DFT results

tetragonal KCdSb (P4/nmm) by PET-OMAD-S (machine-learned potential) → volume 31 Å³ per atom
rhombohedral HfZr3CN3 (R3m) by r²SCAN → volume 12 Å³ per atom
rhombohedral InGaTe2 (R3m) by PBEsol+D3(BJ) → volume 31 Å³ per atom
trigonal AuBiS2 (P3m1) by revPBE+D3(BJ) → volume 25 Å³ per atom
cubic lead metasilicate (Pm-3m) by PET-OMAD-S (machine-learned potential) → volume 10 Å³ per atom [expt.: PbSiO3 (P2/c): volume 14.79 Å³/atom (diffraction)]
tetragonal NiCu2 (I4/mmm) by EAM (force field) → volume 12 Å³ per atom
rhombohedral AuInSeTe (R3m) by SevenNet-0 (machine-learned potential) → volume 31 Å³ per atom
orthorhombic titania (Pca21), at 10 GPa by Buckingham (force field) (remark: doubtful: this method may have relaxed the cell to another structure than the given one) → volume 9 Å³ per atom [expt.: TiO2 (P42/mnm) at ambient pressure: volume 10.41 Å³/atom (diffraction)]
tetragonal RuCoPtIr (P4mm) by SevenNet-0 (machine-learned potential) → volume 14 Å³ per atom
monoclinic OsRuAs4 (P2/m), -1.5% uniaxial strain along [001] by PET-MAD-S 1.6 (machine-learned potential) → volume 17 Å³ per atom
Ru5Pt3 (P-6m2), -2% biaxial strain in the (0001) plane by MACE-MPA-0 (machine-learned potential) → volume 14 Å³ per atom
FeCo3 (Cmmm) by DFT-LDA (remark: doubtful) → volume 10 Å³ per atom